First-principles data

| crystal | symmetry | case | measured | functional | cell volume per atom [Å³ per atom] |
|---|---|---|---|---|---|
| Nb | Im-3m | at 2 GPa | Nb (Im-3m) at ambient pressure: volume 17.98 Å³/atom (diffraction) | GFN1-xTB (tight binding) | 18.7 |
| silver subfluoride (Ag$_{2}$F) | P$\bar{3}$m1 | - | volume 14.56 Å³/atom (diffraction) | MACE-MPA-0 (machine-learned potential) | 15.4 |